Compound, Symmetry, System, Theory, Remark, Result, experiment
Bi₂O₂Se (bismuth oxyselenide), Immm, -, r2SCAN+D4, -, electron effective mass m* 0.32 m0, "Bi2O2Se (body-centred tetragonal, I4/mmm): electron mass = 0.14 m_e (single crystal, in the basal plane, 10 K, ARPES)"
Cd₂PbRb₂Te₄, C2/m, at the lattice parameters of Rb₂PbCd₂Se₄, HSE06, -, calculated VBM–CBM gap 1.65 eV, -
CdPbSrO₂ICl, Cm, -, HSE06, -, unit-cell parameter a 12.32 angstrom; cell length b 4.061 angstrom; c-axis length 8.109 angstrom; crystal density 5.719 g cm⁻³; average nearest-neighbor distance ⟨dNN⟩ 2.441 angstrom; conventional unit-cell parameter β 120.5 degrees, -
ScBC, P6₃/mmc, -, r2SCAN+D3(BJ)-ATM, -, density of electronic states g(E) within roughly 0.2 eV on either side of the Fermi level 0.120 states/eV per atom; direction-averaged Drude plasma frequency 4.705 eV; unscreened plasma energy in the basal plane 4.682 eV; ωp ∥ c 4.751 eV; direction-averaged ρλ 18.33 10⁻¹⁶ Ω m²; ab-plane ρ × λ 19.23 10⁻¹⁶ Ω m², -
CsPbBr3, R-3c, +3% biaxial strain in the (0001) plane, MACE-MPA-0+D3(BJ) (machine-learned potential), without LO-TO splitting, highest phonon wavenumber at q = 0 (without LO–TO splitting) 146 cm-1, -
YB₂C₂, I4/mcm, -, HSE06, -, cell volume per atom 10.1 Å³ per atom, -
HfSr₂Se₄, Pbam, -, PBEsol, -, directionally averaged hole effective mass (harmonic mean) 0.423 m0; isotropic shear modulus μ (Hill approximation) 25.62 GPa; Young's modulus (Voigt–Reuss–Hill average) 65.21 GPa; Voigt-Reuss-Hill Poisson ratio ν_VRH 0.273; polycrystalline longitudinal sound velocity 3.753 km s⁻¹, -
Mg2Cd2ZnTe5, R3m, -, PET-OMAD-S (machine-learned potential), -, bulk elastic modulus 39 GPa, -
Al2CrN3, C2/m, -, HSE06, -, calculated VBM–CBM gap 2.64 eV, -
wurtzite GaP, P63mc, "+1.5% biaxial strain in the (10-10) plane, other dimensions held", LDA, -, strain-induced change in total energy 5.978 meV/atom; mean in-plane normal stress in the tension-positive convention 3.130 GPa, -
delafossite copper gallium oxide, -, -0.8% [0001] uniaxial strain, r2SCAN, without LO-TO splitting, highest phonon wavenumber at q = 0 (without LO–TO splitting) 738 cm-1, "unstrained CuGaO2 (rhombohedral delafossite, R-3m): highest zone-centre phonon = 729 cm⁻¹ (Raman spectroscopy)"
TaLaN₂O, Pmc2₁, -, r2SCAN+rVV10, -, cell volume per atom 13.2 Å³ per atom, -
AuMgF₄, P2₁/c, -, LDA, -, cell volume per atom 11.7 Å³ per atom, -
MgPb2Zn2Se5, I-4m2, -, HSE06, -, calculated Eg^dir 1.691 eV, -
Ag2PbSnS2Se2, C2, -, PBEsol, without LO-TO splitting, highest phonon wavenumber at q = 0 (without LO–TO splitting) 331 cm-1, -
TiCd, P6̄m2, -, PBEsol, -, density of electronic states g(E) within roughly 0.2 eV on either side of the Fermi level 0.763 states/eV per atom; direction-averaged Drude plasma frequency 3.273 eV; unscreened plasma energy in the basal plane 3.960 eV; ωp ∥ c 0.887 eV; direction-averaged ρλ 18.60 10⁻¹⁶ Ω m²; ab-plane ρ × λ 12.89 10⁻¹⁶ Ω m², -